First-principles data

At the HSE06 hybrid DFT level, Zn$_{2}$N (Pnnm, #58) shows a softest optical mode frequency at q = 0 (negative if unstable) of -78.52 1/cm.
According to GFN1-xTB (tight binding), AlGa$_{3}$In$_{3}$P$_{7}$ (R3m, #160) has a mean atomic volume of 24 Å³/atom.
According to MACE-MPA-0 (machine-learned potential), RhAu2Zn3 (P4/mmm) has an E$_{form}$ of -0.3 eV/atom.
According to r2SCAN meta-GGA, Mg$_{2}$LiNS (P4/mmm, #123) has an E$_{form}$ of -1.2 eV/atom.
At the r2SCAN+D3(BJ) level, TaSnS2Se2 (P3m1) shows an E$_{form}$ of -0.6 eV/atom.
At the r2SCAN meta-GGA level, PbBaF$_{2}$Br$_{2}$ (P4mm, #99) shows an electron band mass of 0.42 m_e.
According to GFN1-xTB (tight binding), ordered Mo$_{0.5}$W$_{0.5}$Se$_{1.75}$S$_{0.25}$ (Cm, #8) (-1.5% axial strain in the [001] direction) (remark: doubtful: it relaxed to a cell whose proportions differ from the given one's by over 8%) has an E(ε) − E(0) of 2.096 meV atom⁻¹ and a stress along the uniaxial loading direction (positive for tension) of -2.385 GPa.
In the lab, unstrained CuAlO2 (R-3m) shows a volume of 10.04 Å³/atom (diffraction). At the r2SCAN meta-GGA level, delafossite CuAlO2 (R-3m) (-1% biaxial strain in the (11-20) plane) shows a mean atomic volume of 10 Å³/atom.
At the DFT (PBEsol) level, Y3Pd2Ga (P4/mmm) shows a resistivity ρ at 300 K of 29 uOhm cm.
At the PET-OMAD-S (machine-learned potential) level, NiBaSe$_{3}$ (P6$_{3}$/mmc, #194) (remark: without LO-TO splitting) shows a highest-frequency Γ mode without LO–TO splitting of 254 1/cm.
According to DFT (PBEsol), PtVHfS$_{6}$ (P3m1, #156) (remark: doubtful: it includes the strain energy of another functional's geometry) has an E$_{form}$ of -1.0 eV/atom.
According to optB86b-vdW, ordered Ta$_{1.5}$Nb$_{2.5}$Au (Amm2, #38) has an electronic density of states near the Fermi level (within about 0.2 eV) of 0.938 states/eV per atom.
According to HISS, ordered Zn$_{0.5}$Hg$_{0.5}$Se$_{0.25}$Te$_{0.75}$ (P3m1, #156) ((10$\bar{1}$0) plane strained biaxially by -0.8%) has a theoretical energy band gap of 0.7 eV.
According to SevenNet-l3i5 (machine-learned potential), MgAgKS$_{2}$ (P2/c, #13) has a mean atomic volume of 27 Å³/atom.
According to DFT (PBEsol), Sc$_{2}$MgO$_{4}$ (Fd$\bar{3}$m, #227) has a mean atomic volume of 12 Å³/atom.
At the MACE-MPA-0 (machine-learned potential) level, Sn$_{2}$MgP$_{2}$ (Cmc2$_{1}$, #36) shows a VRH shear modulus G of 16.71 GPa, a Young's modulus (Voigt–Reuss–Hill average) of 42.56 GPa, a Poisson's ratio ν$_{H}$ in the Hill approximation of 0.273, a longitudinal sound speed in the polycrystalline material of 3.560 km/s, a polycrystalline transverse sound velocity of 1.989 km/s and a Debye temperature (elastic) of 224.1 K.
At the r2SCAN meta-GGA level, Si3C2Ge (Cm) shows a lattice parameter along the a axis of 5.741 Å, a b lattice parameter of 3.321 Å, a lattice constant c of 8.795 Å, a theoretical density of 3.583 g/cm^3, a mean nearest-neighbor separation of 1.949 Å and a mean separation ⟨d⟩ between germanium and its 3 closest neighbors of 2.043 Å.
According to GW (G0W0@PBE), PtK$_{2}$S$_{2}$ (Cmc2$_{1}$, #36) (P = 1 GPa) has a theoretical energy band gap of 2.6 eV.
At the HSE06+D3 level, ordered AuGaSe$_{1.5}$S$_{0.5}$ (Pm, #6) shows a softest optical mode frequency at q = 0 (negative if unstable) of 41.71 1/cm.
At the EAM (force field) level, WPt2 (Immm) (at 8 GPa) (remark: without LO-TO splitting) shows a highest-frequency Γ mode without LO–TO splitting of 146 1/cm.
According to rVV10, ordered AlOI$_{0.75}$Br$_{0.25}$ (Cm, #8) has a theoretical smallest direct gap of 1.412 eV.
At the DD-RSH-CAM level, Ba3OTe2 (P-3m1) shows a theoretical energy band gap of 2.3 eV.
According to r2SCAN meta-GGA, LaPdCu2 (R3m) has an E$_{form}$ of -0.4 eV/atom.
At the TPSSh level, ordered Sb$_{2}$STe$_{0.5}$Se$_{1.5}$ (Pm, #6) (remark: doubtful: it includes the strain energy of another functional's geometry) shows a mixing enthalpy with respect to R$\bar{3}$m Sb$_{2}$STe$_{2}$ and R$\bar{3}$m Sb$_{2}$SSe$_{2}$ of -3.960 meV atom⁻¹.